First-principles data

Compound & Space group & System & Method & Volume per atom [Å³/atom] & observed \\
\hline
O8 P2 Ti1 Zn1 & C2/m & - & DFT-PBEsol & 11.4 & - \\
Cr1 In1 Te4 & P2/m & - & DFT-HSE06 & 30.0 & - \\
YCuF6 & R-3 & - & LDA+U & 12.4 & - \\
As2 La4 Ta1 Te1 & P2/m & - & DFT-HSE06 & 30.6 & - \\
Ba1 Mo2 O11 Se2 & Cmc21 & ε_biax = +2.25% in the (010) plane & optB88-vdW & 16.0 & - \\
PbS (lead monosulfide) & Pm-3m & - & DFT-HSE06 & 23.8 & PbS (Fm-3m): volume = 25.91 Å³/atom (150 K, diffraction) \\
Al2 Lu1 & P6/mmm & - & mBEEF & 19.2 & - \\
A-type yttrium sesquioxide & - & - & PET-OMat-S+D3(BJ) (machine-learned potential) & 13.5 & Y2O3 (Ia-3): volume = 14.89 Å³/atom (diffraction) \\